DFT results

| Crystal | Symmetry | Case | lab value | Theory | Result |
|---|---|---|---|---|---|
| Ag2CdGeS4 | I-42m | - | Ag2CdGeS4 (orthorhombic): density 4.827 g/cm³ (calculated from X-ray cell) | r²SCAN | lattice constant a 5.608 Å; lattice constant c 11.71 Å; density 4.771 g/cm³; mean distance to the nearest neighbour 2.354 Å; mean distance from S to its 4 nearest neighbours 2.471 Å |
| orthorhombic Ga<sub>3</sub>AlPAs<sub>3</sub> | Pmm2 | +1% (001) biaxial strain | - | r²SCAN | lattice constant a 4.013 Å; lattice constant b 8.029 Å; lattice constant c 5.560 Å; density 4.560 g/cm³; mean distance to the nearest neighbour 2.422 Å; shortest distance from Al to its first shell of neighbours 2.399 Å |
| orthorhombic Cu<sub>5</sub>Ga | Cmmm | - | - | r²SCAN | lattice constant a 3.658 Å; lattice constant b 10.68 Å; lattice constant c 3.662 Å; density 8.994 g/cm³; mean distance to the nearest neighbour 2.535 Å; shortest distance from Cu to its first shell of neighbours 2.516 Å |
| monoclinic ZnSiPSb | Cc | -0.75% (001) biaxial strain | - | r²SCAN | lattice constant a 8.035 Å; lattice constant b 8.040 Å; lattice constant c 6.814 Å; density 4.524 g/cm³; mean distance to the nearest neighbour 2.367 Å; shortest distance from Si to its first shell of neighbours 2.276 Å |
| Be2CdZn2S5 | R3m | - | - | r²SCAN | lattice constant a 3.716 Å; lattice constant c 46.43 Å; density 3.781 g/cm³; mean distance to the nearest neighbour 2.216 Å; shortest distance from Be to its first shell of neighbours 2.074 Å; longest distance from Be to its first shell of neighbours 2.237 Å |
| monoclinic HfTiGeSi<sub>3</sub> | C2 | - | - | r²SCAN | lattice constant a 4.963 Å; lattice constant b 8.533 Å; lattice constant c 5.035 Å; density 6.856 g/cm³; mean distance to the nearest neighbour 2.601 Å; mean distance from Hf to its 10 nearest neighbours 2.769 Å |
| chalcopyrite CuGaSe2 | I-42d | at 2 GPa | CuGaSe2 (chalcopyrite, I-42d) at ambient pressure: a = 5.613, c = 11.022 Å (powder XRD), density 5.56 g/cm³ | r²SCAN | lattice constant a 5.560 Å; lattice constant c 11.01 Å; density 5.686 g/cm³; mean distance to the nearest neighbour 2.392 Å; shortest distance from Cu to its first shell of neighbours 2.385 Å; longest distance from Cu to its first shell of neighbours 2.385 Å |
| orthorhombic Cu<sub>2</sub>In | Cmcm | +0.5% (001) biaxial strain | - | r²SCAN | lattice constant a 8.849 Å; lattice constant b 4.765 Å; lattice constant c 4.283 Å; density 8.898 g/cm³; mean distance to the nearest neighbour 2.579 Å; shortest distance from In to its first shell of neighbours 2.704 Å |
| tetragonal ZrCoNiSi<sub>2</sub> | I-4m2 | - | - | r²SCAN | lattice constant a 3.760 Å; lattice constant c 9.590 Å; density 6.491 g/cm³; mean distance to the nearest neighbour 2.377 Å; shortest distance from Ni to its first shell of neighbours 2.244 Å; longest distance from Ni to its first shell of neighbours 2.244 Å |
| monoclinic BaHBrCl | Pm | -0.5% (001) biaxial strain | - | r²SCAN | lattice constant a 5.303 Å; lattice constant b 5.352 Å; lattice constant c 7.632 Å; density 3.890 g/cm³; mean distance to the nearest neighbour 2.506 Å; shortest distance from Ba to its first shell of neighbours 3.245 Å |
| 2H-ScCuO<sub>2</sub> | - | - | a = 3.216, c = 11.407 Å (100 K, diffraction) | r²SCAN | lattice constant a 3.225 Å; lattice constant c 11.39 Å; density 4.547 g/cm³; mean distance to the nearest neighbour 1.902 Å; shortest distance from Sc to its first shell of neighbours 2.123 Å; longest distance from Sc to its first shell of neighbours 2.123 Å |
| rhombohedral Sn<sub>2</sub>HfSiO<sub>6</sub> | R3 | -1% (0001) biaxial strain | - | r²SCAN+rVV10 | lattice constant a 5.015 Å; lattice constant c 20.63 Å; density 5.987 g/cm³; mean distance to the nearest neighbour 1.889 Å; shortest distance from Sn to its first shell of neighbours 2.131 Å; longest distance from Sn to its first shell of neighbours 2.136 Å |
| AuCu4Sn3 | Pmm2 | - | - | r²SCAN | lattice constant a 4.117 Å; lattice constant b 5.006 Å; lattice constant c 7.000 Å; density 9.293 g/cm³; mean distance to the nearest neighbour 2.574 Å; mean distance from Sn to its 6 nearest neighbours 2.672 Å |
| orthorhombic Li<sub>5</sub>AgCu<sub>4</sub> | Cmmm | -0.75% uniaxial deformation along [100] | - | r²SCAN | lattice constant a 3.710 Å; lattice constant b 19.70 Å; lattice constant c 3.743 Å; density 4.816 g/cm³; mean distance to the nearest neighbour 2.571 Å; shortest distance from Cu to its first shell of neighbours 2.476 Å |
| rock salt PbTe | Fm-3m | +1.2% uniaxial deformation along [111] | unstrained PbTe (NaCl-type, Fm-3m): density 8.219 g/cm³; unstrained PbTe (cubic, Fm-3m): a = 6.46 Å (298 K) | r²SCAN | lattice constant a 6.544 Å; density 7.937 g/cm³; mean distance to the nearest neighbour 3.272 Å; shortest distance from Pb to its first shell of neighbours 3.272 Å; longest distance from Pb to its first shell of neighbours 3.272 Å; mean transverse strain -0.398 % |
| rhombohedral KAuBr<sub>2</sub> | R-3m | - | - | GGA-PBEsol | lattice constant a 5.274 Å; lattice constant c 22.00 Å; density 3.721 g/cm³; mean distance to the nearest neighbour 2.612 Å; mean distance from K to its 6 nearest neighbours 3.306 Å |